Simulation summary

FeGd6Sb2 in P-62m by PBE -> density 8.20 g/cm³, energy above competing phases 3 meV/atom, cohesive energy 4.18 eV/atom, states at Fermi level 1.28 per eV per atom
LaCe2I2Br5 in I4/mmm by r2SCAN+U -> formation energy -2.01 eV/atom
LuSO5H in Pnma by r2SCAN -> formation energy -2.23 eV/atom
Rb3CrS4 in Ccc2 by r2SCAN -> magnetic moment 0.00 μB/atom
LuO(SH) in P4/nmm by r2SCAN+rVV10 -> formation energy -2.21 eV/atom
Mn2MoO4 in C2/m by r2SCAN+U -> volume 12.6 Å³/atom
rhodochrosite (MnCO3) by r2SCAN -> volume 10.2 Å³/atom [measured: volume = 10.29 Å³/atom (295 K, diffraction)]
Ba2Ag6Al11 in R-3m by r2SCAN -> density 5.51 g/cm³, energy above competing phases 25 meV/atom, cohesive energy 3.37 eV/atom, states at Fermi level 0.28 per eV per atom
WFeHg2O6 in P-1 by r2SCAN+U -> volume 16.5 Å³/atom
monoclinic Li2CO3 by HSE06 -> formation energy -1.98 eV/atom [measured: formation enthalpy = -1215.5 kJ/mol (monoclinic, 298 K)]
NaCu2Sb2 in I4/mmm by r2SCAN+rVV10 -> formation energy -0.13 eV/atom
GaBiO3 in R-3 by r2SCAN -> magnetic moment 0.00 μB/atom